Calculated properties

With HSE06@PBE, we obtain for a sheet of Sb4S3Se3 (Pmc21) (1 layer) a calculated VBM–CBM gap of 1.6 eV. In experiments on Sb4S3Se3 (alloy, Pnma), the band gap is 1.33 eV (nanostructure, optical absorption).
Calculations on V substituting for Ti (site 2 of 2) in Ti2AlN (R3m) (1 in 14) with r2SCAN+SOC yield a density of states within about 0.4 eV of the Fermi energy of 0.421 states/eV per atom.
With DFT-HSE06, we obtain for a neutral Bi vacancy (6-fold site) in MnBi2S4 (C2/m) (28-atom cell, from the pure elements) (remark: not the ground state; doubtful: it includes the strain energy of another functional's geometry) a formation energy of 3.6 eV.
With PET-OMat-S (machine-learned potential), we obtain for the neutral Mg vacancy (next to 4 Te) in Zn₂Mg₂STe₃ (Pm) (32 atoms per supercell, pure elements as reference) a formation energy of 3.0 eV.
With DFT-r2SCAN, we obtain for a Eu-on-Sr substitution in Pd₆SrSb₄ (P6̄m2) (sublattice concentration 1/6) (remark: doubtful: it includes the strain energy of another functional's geometry) a substitutional energy of -0.3 eV.
With mTASK, we obtain for InGaTe2 (P3m1) a calculated maximum gap around the Fermi energy of 1.190 eV and a calculated energy gap between occupied and unoccupied states of 1.190 eV.
Calculations on IrTaHf₂ (P4/mmm) with DFT-PBEsol yield a density of states within about 0.2 eV of the Fermi energy of 0.856 states/eV per atom, a mean Fermi speed of 3.833 10⁵ m/s, an elastic stiffness constant C11 of 206.3 GPa, an elastic stiffness constant C12 of 210.0 GPa, an elastic stiffness constant C13 of 143.8 GPa and an elastic stiffness constant C33 of 225.8 GPa.
With rVV10, we obtain for BiSb₅SeTe₈ (Cm) (remark: doubtful: the gap is so narrow that the bands may be crossed or inverted) a calculated VBM–CBM gap of 0.1 eV.
Calculations on the neutral Se vacancy in AuKSe₂ (P4/mbm) (calculated in a cell of 32 atoms) with PBE0-1/3 yield a calculated maximum gap around the Fermi energy of 1.462 eV and a calculated energy gap between occupied and unoccupied states of 1.462 eV.
Calculations on a P-on-O substitution (next to 1 Cd and 3 Zn) in ZnCdMg₂O₄ (P3m1) (sublattice concentration 1/16) with DFT-PBEsol yield a substitutional energy of 3.9 eV.
With PBEsol+D3, we obtain for As substituting for S in Ag2CdSnS4 (I-42m) (1 in 16) (remark: doubtful: it includes the strain energy of another functional's geometry) a substitutional energy of 1.6 eV.
Calculations on Ir₄Ta₂ScYP₄ (Pm) with TPSS (remark: doubtful: it includes the strain energy of another functional's geometry) yield a formation energy from the elements of -0.6 eV per atom.